Al1 Fe1 Sn1 in I4mm (biaxial ε_∥ = +2.25%, (001) plane) was studied in WC, where its magnetic moment per atom equals 0.33 μB per atom.

As1 Np1 S1 in P4/nmm (ε_biax = +1.5% in the (001) plane, all other strains zero) was studied in HISS, where its calculated bandgap equals 0.00 eV.

C1 Cu1 N1 O1 in Cm was studied in rVV10, where its polycrystalline shear modulus in the Voigt-Reuss-Hill approximation equals 5.81 GPa, its Young's modulus (Voigt–Reuss–Hill average) equals 15.96 GPa, its ν (Hill average) equals 0.373, its longitudinal wave speed c_L in a polycrystal equals 2.959 km s⁻¹ and its isotropic aggregate V_S equals 1.332 km s⁻¹.

Within MACE-MPA-0 (machine-learned potential), MnRu4Pb3 in I4/mmm is found to have a bulk elastic modulus of 162 GPa.

As4 C1 Si2 in Aea2 was studied in PET-OMat-S (machine-learned potential), where its cell volume per atom equals 24.2 Å³/atom.

Within vdW-DF-cx, hcp Pt in P63/mmc is found to have a N(E) within ~0.2 eV of E_F of 1.775 states/eV per atom.

As2 La2 Pd1 in P6_3/mmc was studied in optB88-vdW (remark: doubtful: it includes the strain energy of another functional's geometry), where its formation energy equals -1.40 eV/atom.

Within DFT-r2SCAN, Au3 Mo1 in I4/mmm is found to have a calculated bandgap of 0.00 eV.

Within DFT-r2SCAN, Au2 Cd1 Ge1 S4 in Pmn2_1 (ε_biax = +1.6% in the (100) plane, all other strains zero) is found to have an electron effective mass m* of 0.47 mₑ.

Within DFT-HSE06, C1 La2 Mg2 Sb2 in I4/mmm is found to have a N(E) within ~0.2 eV of E_F of 0.081 states/eV per atom, a polycrystalline shear modulus in the Voigt-Reuss-Hill approximation of 39.46 GPa, a Young's modulus (Voigt–Reuss–Hill average) of 96.59 GPa, a second-order elastic constant C11 of 118.9 GPa, a second-order elastic constant C12 of 57.00 GPa and a second-order elastic constant C13 of 20.48 GPa.

Within DFT-PBEsol, Ba3 Ga2 Ge2 in Immm (remark: without LO-TO splitting) is found to have a highest Γ-point phonon frequency of 234 cm^-1.

Ca1 Cu2 O4 Sr1 in I4/mmm was studied in DFT (LDA), where its N(E) within ~0.2 eV of E_F equals 0.186 states/eV per atom.

Within DFT-HSE06, Ba2InBi5 in I4mm is found to have a N(E) within ~0.2 eV of E_F of 0.556 states/eV per atom.

Within DFT (LDA), Co4 Fe3 Ni1 in P-4m2 (remark: doubtful) is found to have a cell volume per atom of 9.9 Å³/atom.

Within DFT-HSE06, thortveitite-type In2Ge2O7 in C2/m is found to have a calculated lowest direct band-gap energy E_dir of 3.900 eV and an orientationally averaged effective hole mass (harmonic average) of 1.404 mₑ. In experiments on it, the band gap is 4.43 eV.

Rb2 Sn1 Te4 Zn1 in I-42m (uniaxially strained by -1.5% along [001]) was studied in PBEsol+U, where its orientationally averaged effective hole mass (harmonic average) equals 0.673 mₑ.

Within DFT (LDA), Ru1 Ta1 in P4/mmm (biaxial ε_∥ = -1%, (100) plane) is found to have a cell volume per atom of 15.1 Å³/atom. When unstrained Ru1 Ta1 (P4/mmm) is measured, the volume is 15.79 Å³/atom (diffraction).

Mg1 Pb2 Se5 Sn2 in R-3m was studied in PET-OMat-S (machine-learned potential), where its bulk elastic modulus equals 47 GPa.

Within r²SCAN+D3(BJ), RbVOI4 in C2/m is found to have an average distance from the I site to its first coordination shell of 2.802 angstrom.

Within r²SCAN+D3(BJ), C3H8ClNO4 in P2_1/c (pressurized to 2 GPa) is found to have a cell volume per atom of 8.2 Å³/atom. Measurements on C3H8ClNO4 (P21/c) at ambient pressure find a volume of 9.71 Å³/atom (293 K, diffraction).

Within DFT-r2SCAN, Ga1 Mn4 Nb4 Ni4 Si3 in P-43m (remark: doubtful) is found to have a bulk elastic modulus of 216 GPa.

Within DFT-r2SCAN, MoIr7 in P-6m2 is found to have a second-order elastic constant C33 of 672.5 GPa, a second-order elastic constant C44 of 116.1 GPa, a ν (Hill average) of 0.306, a longitudinal wave speed c_L in a polycrystal of 5.306 km s⁻¹, an isotropic aggregate V_S of 2.807 km s⁻¹ and a Debye temperature from elastic constants of 384.5 K.

Al2 Mg3 S6 in R3 was studied in DFT-PBEsol, where its formation energy equals -1.24 eV/atom.

Ba1 La1 Ni1 O6 P1 in Cm was studied in DFT-PBEsol, where its volumetric mass density equals 6.923 g/cm^3, its average nearest-neighbor distance equals 1.939 angstrom, its a equals 9.322 angstrom, its lattice parameter b equals 5.387 angstrom, its cell parameter along the c axis equals 5.410 angstrom and its angle between the a and c axes of the conventional cell equals 125.4 °.